{"formula": "trigonal silica", "sg": "P-3m1", "observed": "SiO2 (amorphous): band gap 8.9 eV (approximate)", "xc": "HSE06+D3(BJ)", "computed E_g [eV]": 8.36}
{"formula": "orthorhombic nitrogen", "sg": "Immm", "observed": "N2 (Pa-3): optical gap 8.5 eV (film, 6 K, VUV absorption)", "xc": "HSE06+D3", "computed E_g [eV]": 9.56}
{"formula": "monoclinic Ag5Zn3La2", "sg": "C2", "xc": "v2-sregTM", "computed E_g [eV]": 0.00}
{"formula": "trigonal ScAuSe2", "sg": "P3m1", "xc": "DD-RSH-CAM", "computed E_g [eV]": 1.68}
{"formula": "trigonal Ti2RuO6", "sg": "P312", "xc": "hybrid DFT (HSE06)", "computed E_g [eV]": 0.00}
{"formula": "CoAlCl6", "sg": "C2", "xc": "optB88-vdW", "computed E_g [eV]": 1.07}
{"formula": "rhombohedral Sn7Se5Te2", "sg": "R-3m", "xc": "hybrid DFT (HSE06)", "computed E_g [eV]": 0.00}
{"formula": "CuZnInSe3", "sg": "Cm", "case": "on the lattice of CuZnGaSe3", "xc": "DFT (r2SCAN)", "computed E_g [eV]": 0.00}
{"formula": "YRh2B2C", "sg": "I4/mmm", "xc": "HSE12", "computed E_g [eV]": 0.00}
{"formula": "rhombohedral MgSn2Pb2S5", "sg": "R3m", "xc": "hybrid DFT (HSE06)", "computed E_g [eV]": 0.30}
{"formula": "B1 yttrium nitride", "case": "shear strain of +2.25% between the [001] and [110] directions", "observed": "unstrained YN (Fm-3m): band gap 1.5 eV", "xc": "WC", "remark": "doubtful: the gap is so narrow that the bands may be crossed or inverted", "computed E_g [eV]": 0.06}
{"formula": "CsLi2Cl3", "sg": "P-4m2", "xc": "MN12-SX", "computed E_g [eV]": 6.28}